Calculated properties

BeH2 (P42/mnm) was studied in GW (G0W0@PBE), where its calculated minimum direct band gap equals 6.001 eV.
In2GaN3 (I4/mmm) (using the Sc2GaN3 cell parameters) was studied in DFT-LDA, where its calculated minimum direct band gap equals 1.876 eV.
sellaite (MgF2) was studied in DFT (PBE), where its calculated minimum direct band gap equals 6.551 eV. Measurements on it find a band gap of 12.4 eV (reflectance).
zinc-blende BeSe (F-43m) was studied in GW (G0W0@PBE), where its calculated minimum direct band gap equals 5.837 eV. Experimentally, BeSe (F-43m) has a smallest direct gap of 5.5 eV (zincblende, direct gap at zone centre).
rorisite (CaFCl) (P4/nmm) was studied in DFT-LDA, where its calculated minimum direct band gap equals 5.632 eV.
Within PBEsol+D3, sphalerite-type CdTe (uniaxially strained by +2.4% along [110]) is found to have a calculated minimum direct band gap of 0.777 eV. In experiments on unstrained CdTe (sphalerite, F-43m), the band gap is 1.5 eV (at Γ).
Within GW (G0W0@PBE), ordered Sc0.5In0.5N (P3m1) (+3.6% (0001) biaxial strain, out-of-plane dimension fixed) is found to have a calculated minimum direct band gap of 1.845 eV.
wurtzite BN was studied in DFT-LDA, where its calculated minimum direct band gap equals 8.270 eV. Experiment gives BN (hexagonal layered, P63/mmc) a smallest direct gap of 6.36 eV (film, 300 K, photocurrent excitation spectroscopy).